{"compound": "ZrBr4", "space_group": "I-42m", "method": "r2SCAN+rVV10", "enthalpy of formation [eV per atom]": -1.5, "measured": "ZrBr4 (Pa-3): formation enthalpy -760.7 kJ/mol (single crystal, 298.15 K, solution calorimetry)"}
{"compound": "rock salt BaO", "space_group": "Fm-3m", "method": "DFT (PBEsol)", "enthalpy of formation [eV per atom]": -2.6, "measured": "formation enthalpy -553.5 kJ/mol (NaCl type, 298 K)"}
{"compound": "MoO3", "space_group": "R3c", "method": "r2SCAN+rVV10", "enthalpy of formation [eV per atom]": -2.1, "measured": "MoO3 (Pnma): formation enthalpy -770 kJ/mol (298 K)"}
{"compound": "Ba3Cu2Te", "space_group": "P3m1", "method": "r2SCAN meta-GGA", "enthalpy of formation [eV per atom]": -0.6}
{"compound": "RbCd4SnAs2", "space_group": "R-3m", "method": "DFT (PBEsol)", "enthalpy of formation [eV per atom]": -0.1}
{"compound": "NaAlH4", "space_group": "Cmc21", "method": "r2SCAN meta-GGA", "enthalpy of formation [eV per atom]": -0.2, "measured": "NaAlH4 (I41/a): formation enthalpy -113 kJ/mol"}
{"compound": "Li2Pb2Te3", "space_group": "R-3m", "method": "r2SCAN+rVV10", "enthalpy of formation [eV per atom]": -0.8}
{"compound": "PbTeCl4", "space_group": "I4/m", "method": "r2SCAN+rVV10", "enthalpy of formation [eV per atom]": -0.9}
{"compound": "1T-TiSeS", "method": "vdW-DF3-opt2", "enthalpy of formation [eV per atom]": -1.3}
{"compound": "VWP2", "space_group": "P63/mmc", "method": "DFT (PBEsol)", "enthalpy of formation [eV per atom]": -0.8}
{"compound": "NaLiSb2O6", "space_group": "R3", "method": "r2SCAN meta-GGA", "enthalpy of formation [eV per atom]": -1.8}
{"compound": "MgPdSn", "space_group": "P63mc", "method": "DFT (PBEsol)", "enthalpy of formation [eV per atom]": -0.5}